Computed values

Q: What does GFN1-xTB (tight binding) give for ordered Zr$_{0.25}$Ti$_{0.75}$N in C2/m (ε_[001] = -1.5%, uniaxial)?
A: The average volume per atom is 9.3 Å³ per atom.

Task: estimate the vdW-DF2 result for rocksalt SSn.
Answer: average volume per atom 28.3 Å³ per atom
When SSn (Fm-3m) is measured, the volume is 24.39 Å³/atom (diffraction).

Task: estimate the PET-OMat-S (machine-learned potential) result for Be$_2$C$_2$TaV in P$\bar{6}$m2 ((10$\bar{1}$0)-plane biaxial strain: +0.75%).
Answer: average volume per atom 8.8 Å³ per atom

Task: estimate the WC result for Na4HgP2 in R-3m.
Answer: average volume per atom 25.9 Å³ per atom
Experimentally, it has a volume of 26.32 Å³/atom (diffraction).

Q: What does rigid-ion Morse (force field) give for wurtzite MgO in P63mc?
A: The average volume per atom is 12.1 Å³ per atom.
When MgO (Fm-3m) is measured, the volume is 9.34 Å³/atom (diffraction).

Q: What does PET-MAD-S 1.6 (machine-learned potential) give for N$_5$Ti$_8$ in P$\bar{4}$m2 ((100)-plane biaxial strain: -0.75%)?
A: The average volume per atom is 11.4 Å³ per atom.

Task: estimate the Stillinger-Weber (force field) result for ordered ZnS$_{0.5}$Se$_{0.5}$ in R3m.
Answer: average volume per atom 21.4 Å³ per atom

Task: estimate the PET-OMAD-S (machine-learned potential) result for Co2NiSi6 in Immm (at 5 GPa).
Answer: average volume per atom 12.3 Å³ per atom

Q: What does PBE+D3 give for AlBNP in P$\bar{6}$m2 ((0001)-plane biaxial strain: +2%)?
A: The average volume per atom is 15.5 Å³ per atom.

Task: estimate the PBEsol result for Hg$_3$S$_2$Te in P3m1.
Answer: average volume per atom 28.4 Å³ per atom

Q: What does r2SCAN+rVV10 give for Mg4HfZrO8 in C2/m?
A: The average volume per atom is 11.7 Å³ per atom.

Task: estimate the SevenNet-l3i5 (machine-learned potential) result for B$_4$CoFe$_3$ in Pm.
Answer: average volume per atom 8.0 Å³ per atom

Task: estimate the PET-OMat-S (machine-learned potential) result for AlGd$_2$MnO$_6$ in R$\bar{3}$.
Answer: average volume per atom 11.2 Å³ per atom

Q: What does SCAN give for diamond cubic Si?
A: The average volume per atom is 20.0 Å³ per atom.
Measurements on it find a volume of 20.02 Å³/atom (diffraction).

Q: What does PBE give for AuITe$_2$ in Pmma?
A: The average volume per atom is 32.4 Å³ per atom.
Measurements on it find a volume of 30.24 Å³/atom (diffraction).

Q: What does PET-OMat-S (machine-learned potential) give for NaCl-type SrTe?
A: The average volume per atom is 38.0 Å³ per atom.

Q: What does PET-OMat-S (machine-learned potential) give for HfO$_4$Sn in R$\bar{3}$m?
A: The average volume per atom is 11.1 Å³ per atom.

Q: What does LDA give for SnCdO2 in P4/nmm?
A: The average volume per atom is 15.5 Å³ per atom.

Task: estimate the PET-MAD-S 1.6 (machine-learned potential) result for Li$_3$Pb in Fm$\bar{3}$m.
Answer: average volume per atom 18.4 Å³ per atom
Experimentally, Li3Pb (Fm-3m) has a volume of 18.69 Å³/atom (diffraction).

Q: What does GFN1-xTB (tight binding) give for AlGa$_2$InP$_4$ in Pm (ε_[001] = +1%, uniaxial)?
A: The average volume per atom is 23.0 Å³ per atom.

Q: What does r2SCAN+D3(BJ) give for AlB$_3$N$_4$ in C2/m (under 2 GPa)?
A: The average volume per atom is 9.2 Å³ per atom.

Task: estimate the PBE+D3(BJ) result for O$_2$SnZn in Pm (under 8 GPa).
Answer: average volume per atom 13.4 Å³ per atom

Q: What does PBEsol give for Fe$_5$Ni$_2$Pt$_3$ in P4/mmm (under 2.5 GPa)?
A: The average volume per atom is 12.3 Å³ per atom.

Task: estimate the PET-OMat-S (machine-learned potential) result for Al$_2$Ga in P$\bar{3}$m1 ((0001)-plane biaxial strain: -2.4%).
Answer: average volume per atom 16.8 Å³ per atom

Task: estimate the LDA result for AsGa$_3$Sb$_2$ in I$\bar{4}$m2 ((001)-plane biaxial strain: +3%).
Answer: average volume per atom 26.6 Å³ per atom

Q: What does BLYP give for 8H-CSi ((0001)-plane biaxial strain: +1%)?
A: The average volume per atom is 11.0 Å³ per atom.
Experiment gives unstrained CSi (8-layer polytype, P63mc) a volume of 10.34 Å³/atom (diffraction).

Task: estimate the r2SCAN+SOC result for ZnSnP2 in P-4m2.
Answer: average volume per atom 22.6 Å³ per atom

Q: What does MACE-MPA-0 (machine-learned potential) give for Hf$_2$NbO$_8$Zr in Pmm2?
A: The average volume per atom is 11.3 Å³ per atom.

Q: What does MACE-MPA-0 (machine-learned potential) give for ordered Cd$_{0.5}$Zn$_{0.5}$S in R3m?
A: The average volume per atom is 23.1 Å³ per atom.

Q: What does SevenNet-l3i5 (machine-learned potential) give for β′-AgMg?
A: The average volume per atom is 18.6 Å³ per atom.
As measured, it has a volume of 18.16 Å³/atom (diffraction).

Task: estimate the MACE-MPA-0 (machine-learned potential) result for AlBiN$_8$Sc$_6$ in Pmm2.
Answer: average volume per atom 11.8 Å³ per atom

Q: What does PET-OMat-S (machine-learned potential) give for layered LiCoO2 in R-3m?
A: The average volume per atom is 8.1 Å³ per atom.
As measured, it has a volume of 8.06 Å³/atom (diffraction).